rhombohedral In3ScO6 (R32, #155) (R32 order with 50% unlike pairs) was studied in WC (remark: doubtful), where its reciprocal of the direction-averaged inverse hole effective mass equals 1.929 m_e.
Within GGA-PBE, SnSiO4 (P-421m) (remark: without LO-TO splitting) is found to have a highest optical phonon frequency at Γ of 816 1/cm.
Within LAK, rhombohedral In2NSb (R3m, #160) is found to have a D(E) averaged from about 0.2 eV below to about 0.2 eV above EF of 0.287 states/eV per atom.
orthorhombic Ta2O5 (Pmm2, #25) (+2% biaxial strain in the (001) plane, other dimensions held) was studied in GGA-PBE, where its reciprocal of the direction-averaged inverse hole effective mass equals 1.910 m_e, its strain energy equals 13.03 meV per atom and its mean in-plane stress σ∥ (positive = tensile) equals 8.608 GPa.
8H-ZnS (-1.6% biaxial strain in the (0001) plane) was studied in r²SCAN, where its relative change in the (0001) interplanar spacing equals 0.972 %.
monoclinic InScY2N4 (P2/m, #10) was studied in GGA-PBEsol, where its shear sound speed (polycrystalline) equals 4.209 km s⁻¹ and its θD^el equals 589.9 K.
cubic InAl3P4 (P-43m, #215) (+1% biaxial strain in the (001) plane, other dimensions held) was studied in SevenNet-l3i5 (machine-learned potential), where its lowest optical-branch frequency at the BZ center (negative for an imaginary mode) equals 103.6 1/cm.
tetragonal PbSiGe2 (P-4m2, #115) (+1.5% shear strain between [100] and [001]) was studied in GGA-PBEsol, where its nearest-neighbor distance averaged over all atoms equals 2.507 Å, its shortest Ge–neighbor distance in the first coordination shell equals 2.450 Å and its longest Ge bond length in the first coordination shell equals 2.683 Å.
Within GGA-PBEsol, cubic TaCdPb3P4 (P-43m, #215) (at 8 GPa) is found to have a calculated band gap Eg of 0.00 eV.
rhombohedral InBSb2 (R3m, #160) was studied in PW91, where its D(E) averaged from about 0.2 eV below to about 0.2 eV above EF equals 0.180 states/eV per atom and its average vF equals 4.326 10⁵ m/s.
Within GGA-PBEsol, TiWAl4 (Amm2) (+1% uniaxial strain along [001]) is found to have a D(E) averaged from about 0.2 eV below to about 0.2 eV above EF of 0.613 states/eV per atom, a strain energy of 0.708 meV per atom and an axial stress under uniaxial loading (tensile positive) of 1.336 GPa.
Within GGA-PBE, orthorhombic Co2Sc5C7 (Cmmm, #65) is found to have a highest spin magnetic moment among all atomic sites of 0.000 μB.
An isolated sheet of GeSSe (+1.6% biaxial strain in its plane) was studied in HSE (remark: doubtful), where its ionization potential (IP) equals 6.24 eV.
When unstrained C (Fd-3m) is measured, the volume is 5.67 Å³/atom (diffraction). Within SCC-DFTB (tight binding), C (Fd-3m) (+0.5% biaxial strain in the (001) plane) is found to have a mean atomic volume of 5.7 Å³/atom.
orthorhombic PbAs2S4 (Pnma, #62) (-1.5% uniaxial strain along [001]) was studied in GGA-PBE, where its electron band mass equals 0.27 m_e.
Within HSE06@PBE, tetragonal MoLaCsO5 (P4/nmm, #129) (at 3 GPa) is found to have a calculated lowest direct band-gap energy E_dir of 5.042 eV.
Within GGA-PBE, an isolated sheet of ZrAsBr (+4% biaxial strain in its plane) (remark: doubtful) is found to have an electron affinity (EA) of 4.56 eV.
Within GGA-PBEsol, Ti2Au3In3 (Amm2) (at 6 GPa) is found to have an a-axis lattice constant of 4.667 Å, a lattice parameter b of 5.996 Å, a cell length c of 9.993 Å, a theoretical density of 12.25 g cm⁻³, a nearest-neighbor distance averaged over all atoms of 2.815 Å and a shortest In–neighbor distance in the first coordination shell of 2.838 Å.
Experimentally, V2O5 (C2/m) has a volume of 12.42 Å³/atom (diffraction). Within GGA-PBEsol, V2O5 (C2/m) is found to have a mean atomic volume of 12.5 Å³/atom.
When unstrained FeN (F-43m) is measured, the volume is 9.99 Å³/atom (diffraction). zinc-blende FeN (+0.5% biaxial strain in the (001) plane) was studied in r²SCAN, where its mean atomic volume equals 9.3 Å³/atom.
When NbC (Fm-3m) is measured, the volume is 11.16 Å³/atom (diffraction). Within PET-OMat-S (machine-learned potential), B1 NbC is found to have a mean atomic volume of 11.4 Å³/atom.
tetragonal Zr3HfO8 (P-4m2, #115) was studied in GGA-PBEsol, where its a-axis lattice constant equals 3.578 Å, its cell length c equals 10.33 Å, its theoretical density equals 7.285 g cm⁻³, its nearest-neighbor distance averaged over all atoms equals 2.072 Å, its shortest Hf–neighbor distance in the first coordination shell equals 2.064 Å and its longest Hf bond length in the first coordination shell equals 2.064 Å.
Within DFT-LDA, trigonal ZnCd3S4 (P3m1, #156) (+2.4% biaxial strain in the (0001) plane, other dimensions held) is found to have a nearest-neighbor distance averaged over all atoms of 2.448 Å, a shortest S–neighbor distance in the first coordination shell of 2.314 Å and a longest S bond length in the first coordination shell of 2.521 Å.
Within GGA-PBE, Sr2TiRuO6 (P4/mmm) (+1.5% biaxial strain in the (001) plane, other dimensions held) is found to have a D(E) averaged from about 0.2 eV below to about 0.2 eV above EF of 0.377 states/eV per atom, a strain energy of 6.391 meV per atom and a mean in-plane stress σ∥ (positive = tensile) of 5.597 GPa.
monoclinic AgLiCSe3 (Cc, #9) was studied in GGA-PBEsol, where its electron band mass equals 1.82 m_e.
monoclinic Co2Fe3 (C2/m, #12) (+2% biaxial strain in the (010) plane, other dimensions held) was studied in GGA-PBE, where its D(E) averaged from about 0.2 eV below to about 0.2 eV above EF equals 0.639 states/eV per atom, its spin polarisation near the Fermi level equals -54.48 %, its highest spin magnetic moment among all atomic sites equals 2.661 μB and its mean in-plane stress σ∥ (positive = tensile) equals 7.572 GPa.
Within GFN1-xTB (tight binding), Mo2S3Se (Cm) (remark: doubtful: it relaxed to a cell whose proportions differ from the given one's by over 8%) is found to have a mean atomic volume of 18.2 Å³/atom.
CuGaO2 (P3m1) was studied in GGA-PBEsol, where its D(E) averaged from about 0.2 eV below to about 0.2 eV above EF equals 0.417 states/eV per atom, its average vF equals 1.264 10⁵ m/s and its highest spin magnetic moment among all atomic sites equals 0.077 μB.
Within HSE06@PBE, tetragonal SnHfSi2O8 (I-4m2, #119) is found to have a calculated lowest direct band-gap energy E_dir of 4.765 eV.
Within r²SCAN, trigonal Pb3C2Ge (P3m1, #156) (at 2 GPa) is found to have a mean atomic volume of 22.0 Å³/atom.
As measured, unstrained SrTiO3 (cubic perovskite, Pm-3m) has a refractive index of 2.38 (single crystal, n0). Within GGA-PBEsol, SrTiO3 (Amm2) (+0.8% uniaxial strain along [100]) is found to have a lowest optical-branch frequency at the BZ center (negative for an imaginary mode) of -107.8 1/cm and a polarization-averaged long-wavelength refractive index of 2.507.
Within GGA-PBEsol, SiO2 (P6422) (-1.6% biaxial strain in the (0001) plane) is found to have a relative change in the (0001) interplanar spacing of 1.892 %.